First-principles data

hafnon (hafnium orthosilicate)
functional: a fit to the RPA's screening (on r2SCAN's bands)
inverse screening radius: 1.48 Å⁻¹

InSnGeTe [P-3m1, No. 164]
functional: r2SCAN
ρ: 5.43 g/cc
energy above the convex hull of competing phases: 13 meV atom⁻¹
cohesion energy: 3.18 eV atom⁻¹

intermetallic LuAu [Pnma, No. 62]
functional: r2SCAN
ρ: 13.85 g/cc
energy above the convex hull of competing phases: 12 meV atom⁻¹
cohesion energy: 4.80 eV atom⁻¹
total DOS at the Fermi energy: 0.78 per eV per atom

sodium chromium oxide Na3Cr5O8 [P2/m, No. 10]
functional: r2SCAN+U
remark: the magnetic order is undecided
magnetization M: 0.31 Bohr magnetons per atom

scheelite potassium perrhenate
functional: PBE
magnetization M: 0.00 Bohr magnetons per atom

rubidium thorium oxide Rb2ThO3 [C2/m, No. 12]
functional: PBE
ΔHf: -2.52 eV atom⁻¹

ytterbium oxychloride [R-3m, No. 166]
functional: r2SCAN+rVV10
remark: the magnetic order is undecided
magnetization M: 0.33 Bohr magnetons per atom
measured: saturation moment per atom = 0.5333 μB (layered trigonal R-3m, single crystal, in a saturating field, along c, 1.8 K, vibrating sample magnetometry)

Tl4Te3S8 [R-3m, No. 166]
functional: PBE
volume per atom: 26.8 Å³ per atom

BTO [Cmc21, No. 36]
functional: r2SCAN
ΔHf: -3.38 eV atom⁻¹
measured: BaTiO3 (P4mm): formation enthalpy = -1660 kJ/mol (298 K, Barin's thermochemical tables)

cesium cadmium arsenide CsCdAs [P63/mmc, No. 194], element: Cs
functional: PBEsol, harmonic
Cs RMS thermal displacement per Cartesian direction at 298 K from PBEsol: 0.165 angstrom

calcium metaplumbate [Pnma, No. 62]
functional: HSE06
calculated direct gap Eg^dir: 1.71 eV
calculated E_gap with SO coupling: 1.70 eV

VSiO3 [R3c, No. 161]
functional: r2SCAN+U
ρ: 4.72 g/cc